{"compound": "GaN₂Y", "space_group": "P3m1", "system": "-0.75% equibiaxial strain in (112̄0)", "method": "LDA", "remark": "doubtful", "direction-averaged hole mass m_h (harmonic mean) [m0]": 1.789}
{"compound": "CuPt-ordered In₀.₅Ga₀.₅P", "method": "PET-OMAD-S (machine-learned potential)", "elastic stiffness c44 [GPa]": 29.93, "Poisson's ratio (Voigt–Reuss–Hill average)": 0.291, "calculated Vickers hardness (empirical relation) [GPa]": 5.125, "longitudinal wave velocity of the polycrystalline aggregate [km s⁻¹]": 5.064, "transverse wave speed c_T in a polycrystalline solid [km s⁻¹]": 2.747, "elastic Debye temperature θ_D [K]": 322.0}
{"compound": "Al₃As₄Sb", "space_group": "P4̄3m", "method": "r²SCAN", "DOS near E_F (about ±0.2 eV) [states/eV per atom]": 0.225}
{"compound": "ordered ZnSe₀.₅Te₀.₅", "space_group": "R3m", "method": "GGA-PBEsol", "remark": "without LO-TO splitting", "highest optical phonon frequency at Γ [cm^-1]": 212}
{"compound": "rock-salt KBr", "space_group": "Fm-3m", "method": "PET-OMAD-S (machine-learned potential)", "atomic volume [Å³ per atom]": 35, "experimental value": "volume = 35.94 Å³/atom (diffraction)"}
{"compound": "YMgGe", "space_group": "P63/mmc", "method": "GGA-PBE", "atomic volume [Å³ per atom]": 22}
{"compound": "carbon", "space_group": "R3̄m", "system": "biaxially strained by -4.5% in the (0001) plane, cell otherwise fixed", "method": "optB88-vdW", "theoretical energy gap [eV]": 0.0, "experimental value": "unstrained C (phase not stated): band gap = 5.5 eV (293 K, insulating carbon)"}
{"compound": "ordered AlP₀.₅As₀.₅", "space_group": "R3̄m", "method": "PET-OMat-S (machine-learned potential)", "K_0 [GPa]": 96}
{"compound": "marcasite-type ruthenium diarsenide", "system": "-1% equibiaxial strain in (001)", "method": "GGA-PBEsol", "cell parameter a [Å]": 5.378, "lattice parameter b [Å]": 6.109, "c [Å]": 2.984, "density [g cm⁻³]": 8.501, "mean distance to the closest neighbouring atom [Å]": 2.412, "minimum first-shell distance around Ru [Å]": 2.412, "experimental value": "RuAs2 (Pnnm): a = 5.41, b = 6.17 Å (on the paper's own axes); unstrained RuAs2 (anduoite (marcasite type), Pnnm): density = 8.25 g/cm³"}
{"compound": "Cd₂Se₃Zn", "space_group": "I4̄m2", "method": "PET-OMAD-S (machine-learned potential)", "G_Hill [GPa]": 18.72, "Hill Young's modulus E_H [GPa]": 50.40, "elastic stiffness c11 [GPa]": 84.07, "elastic stiffness c12 [GPa]": 30.90, "elastic stiffness c13 [GPa]": 47.57, "elastic stiffness c33 [GPa]": 71.38}
{"compound": "Pd2In3", "space_group": "P-3m1", "method": "GGA-PBEsol", "formation energy [eV/atom]": -0.5, "experimental value": "formation enthalpy = -285 kJ/mol (300 K, high-temperature direct drop calorimetry)"}
{"compound": "β-cristobalite silica", "space_group": "I4̄2d", "method": "GGA-PBEsol", "average electron effective mass [m0]": 0.55, "experimental value": "SiO2 (amorphous): electron mass = 0.5 m_e (film, tunnelling effective mass, thermally grown thin oxide, Fowler-Nordheim tunnelling)"}
{"compound": "cubic BaF2", "space_group": "Fm-3m", "system": "+3% uniaxial strain along [110]", "method": "LDA", "theoretical lowest direct bandgap [eV]": 6.826, "experimental value": "unstrained BaF2 (fluorite, Fm-3m): smallest direct gap = 11.0 eV (single crystal, Γ15-Γ1 interband transition, above exciton peak, reflection spectra)"}
{"compound": "tetragonal PTO", "system": "at 20 GPa", "method": "GGA-PBEsol", "remark": "doubtful", "G_Hill [GPa]": 97.31, "Hill Young's modulus E_H [GPa]": 259.6, "elastic stiffness c44 [GPa]": 71.95, "Poisson's ratio (Voigt–Reuss–Hill average)": 0.334, "longitudinal wave velocity of the polycrystalline aggregate [km s⁻¹]": 6.551, "experimental value": "PbTiO3 (P4mm) at ambient pressure: Young's modulus = 81 GPa (298 K); PbTiO3 (tetragonal perovskite, P4mm) at ambient pressure: Poisson's ratio = 0.2; PbTiO3 (tetragonal, P4mm) at ambient pressure: C44 = 69 GPa"}
{"compound": "sodium chloride", "method": "HSE06@PBE", "theoretical energy gap [eV]": 6.5, "experimental value": "band gap = 8.5 eV (rock-salt, approximate)"}
{"compound": "CMo₂N₂Zr", "space_group": "P3m1", "method": "PET-OMat-S (machine-learned potential)", "G_Hill [GPa]": 75.89, "Hill Young's modulus E_H [GPa]": 208.5, "elastic stiffness c11 [GPa]": 444.1, "elastic stiffness c12 [GPa]": 183.1, "elastic stiffness c13 [GPa]": 215.0, "elastic stiffness c33 [GPa]": 370.2}